Calculated properties

Ag5 In16 Ni8 Zn1 (No. 156)
functional: r2SCAN
energy of formation: -0.1 eV/atom

(100)-oriented Co1 S1 Se1 surface (No. 198)
functional: r2SCAN
work function: 4.7 eV

Be1 Cu1 Ga1 Hg1 Te4 (No. 82)
functional: r2SCAN+rVV10
shear modulus: 25 GPa
Young's modulus: 65 GPa

Co1 Ga5 O9 (No. 147)
functional: r2SCAN
volume: 9 Å³/atom

(201)-oriented Ag2 Au4 Pt3 surface (No. 8)
functional: r2SCAN+rVV10
surface energy: 1.6 J/m2

Cs2Mg2PtTiSb2O12 (P-1)
functional: r2SCAN
density: 5.25 g/cm³
energy above competing phases: 31 meV/atom
cohesive energy: 4.77 eV/atom

O4 Pb2 Th1 (No. 139)
functional: HSE06
computed least direct gap: 3.02 eV

silicon(IV) oxide (SiO<sub>2</sub>) (No. 122), (100) face
functional: r2SCAN
surface energy: 1.3 J/m2
expt.: SiO2 (phase not stated): mean surface energy = 0.307 J/m² (silica)

Sc2InGe2 (P4/mbm), (211) surface
functional: r2SCAN
work function: 4.1 eV

As1 S39 Ta14 W6 (No. 6)
functional: r2SCAN+rVV10
net moment: 0.0 μB/atom

Al1 Mo1 O12 P3 (No. 148)
functional: r2SCAN
net moment: 0.0 μB/atom

(10-17)-oriented Co1 Fe4 Ga2 surface (No. 166)
functional: r2SCAN
surface energy: 1.9 J/m2

molybdenum(IV) telluride (MoTe<sub>2</sub>) (No. 190)
functional: r2SCAN
energy of formation: -0.3 eV/atom
expt.: MoTe2 (P21/m): formation enthalpy = -84 kJ/mol (powder, 298.15 K, quoted from O'Hare and Hope)

Ga2 Ge1 Mg1 P4 (No. 82)
functional: HSE06
computed band gap: 1.6 eV

Mo2 Pd1 (No. 12)
functional: r2SCAN
shear modulus: 87 GPa
Young's modulus: 232 GPa

Fe1 Pt2 (No. 71)
functional: r2SCAN
net moment: 1.3 μB/atom

ordered Cs<sub>0.5</sub>Li<sub>0.5</sub>Sn (No. 166)
functional: r2SCAN+rVV10
shear modulus: 15 GPa
Young's modulus: 37 GPa

F1 Ge24 O71 Si11 Tl1 (No. 1)
functional: r2SCAN
energy of formation: -2.1 eV/atom

Ga4 N6 Zn3 (No. 186)
functional: r2SCAN
energy of formation: -0.4 eV/atom

Ge1 O6 V2 (No. 136)
functional: r2SCAN+U
largest atomic moment: 0.81 μB
magnetisation: 0.00 T
lead of parallel spins over the best other order: -9 meV per magnetic atom

Cs1 S6 Sc4 (No. 12)
functional: r2SCAN
shear modulus: 32 GPa
Young's modulus: 81 GPa

Li4Mn9O20 (P-1)
functional: r2SCAN+U
remark: the magnetic order is undecided
net moment: 0.8 μB/atom

delafossite AuAlO<sub>2</sub> (No. 166)
functional: HSE06
computed least direct gap: 2.71 eV

Ba2 K1 Mo2 O12 Re1 (No. 15)
functional: r2SCAN
density: 4.87 g/cm³
energy above competing phases: 6 meV/atom
cohesive energy: 5.73 eV/atom

(010)-oriented Ca2 Ge3 Li1 surface (No. 58)
functional: r2SCAN
adsorption energy of whole NH3 in r2SCAN: -0.77 eV

Al1 Mn2 N3 (No. 156)
functional: r2SCAN+rVV10
density: 4.65 g/cm³
cohesive energy: 5.02 eV/atom
states at Fermi level: 0.241 per eV per atom

(111)-oriented Co2 Ge1 Mn2 Ni2 Sn1 surface (No. 115)
functional: r2SCAN
work function: 4.2 eV

Y3N2 (R-3m)
functional: r2SCAN+rVV10
density: 5.34 g/cm³
energy above competing phases: 32 meV/atom
cohesive energy: 6.12 eV/atom
states at Fermi level: 0.39 per eV per atom

N2 W1 Zn1 (No. 194)
functional: r2SCANh
computed least direct gap: 2.38 eV
computed band gap with spin-orbit coupling: 0.99 eV
density: 11.80 g/cm³
energy above competing phases: 14 meV/atom

Hg1 In4 Se3 (No. 31)
functional: r2SCAN+rVV10
remark: with most of the surface rearranged
elongation of the equilibrium shape: 1
flatness of the equilibrium shape: 1.03
mean surface energy of the equilibrium shape: 0.36 J/m²
formation energy of a 5 nm particle: -0.282 eV per atom
sphericity of the equilibrium shape: 0.96

Ba4 Fe3 O32 S8 Ti1 (No. 2)
functional: r2SCAN+U
bulk modulus: 39 GPa

Hf1 Ra1 S3 (No. 62)
functional: r2SCAN+rVV10
computed band gap: 1.3 eV